Zr$_{2}$PdAu intermetallic (space group Fm$\bar{3}$m, no. 225) by DFT-r2SCAN -> ΔE$_{f}$ -0.53 eV per atom
Mg$_{2}$PtSn intermetallic (space group P4/mmm, no. 123) by vdW-DF3-opt2 -> calculated electronic band gap 0.00 eV
rock-salt ZrN, ε_[001] = -1.2%, uniaxial by DFT-HSE06 -> atomic volume 11.8 Å^3/atom; vs expt.: unstrained ZrN (Fm-3m): volume = 11.99 Å³/atom (diffraction)
HgSn$_{2}$ZnTe$_{4}$ (mercury tin zinc telluride) (space group C2/m, no. 12) by DFT (LDA) -> mean density of states in a window of roughly ±0.2 eV centred on E$_{F}$ 0.399 states/eV per atom